With PBEsol, we obtain for tetragonal AlBP2 (P-4m2) a V/N of 15.8 Å³ per atom.

As measured, NiSi2 (Fm-3m) has a volume of 13.17 Å³/atom (diffraction). With PBEsol, we obtain for fluorite-type nickel disilicide a V/N of 13.0 Å³ per atom.

In experiments on PbSe (Fm-3m), the volume is 28.71 Å³/atom (diffraction). Calculations on rocksalt lead monoselenide (Fm-3m) with PBEsol yield a V/N of 28.3 Å³ per atom.

Experimentally, Fe2B (I4/mcm) has a volume of 9.24 Å³/atom (diffraction). Calculations on tetragonal Fe2B (I4/mcm) with PBEsol yield a V/N of 8.7 Å³ per atom.